DFT results

In experiments on Fe2O3 (R-3c), the electronic permittivity is 7 (single crystal, in the basal plane, infrared reflectivity). In experiments on Fe2O3 (hematite, R-3c), the size of the birefringence is 0.287. In experiments on Fe2O3 (α (hematite), R-3c), the refractive index is 3.054 (geometric mean of ordinary (twice) and extraordinary indices). Within r2SCAN+U and HSE06, epsilon-Fe2O3 is found to have an ion-clamped dielectric constant of 5.60, an ionic permittivity of 15.3, a refractive index of 2.37, a birefringence of 0.027, a reflectance in the transparent region below the gap of 0.165 and an electronic polarisability of 7.72 Å³ per formula unit.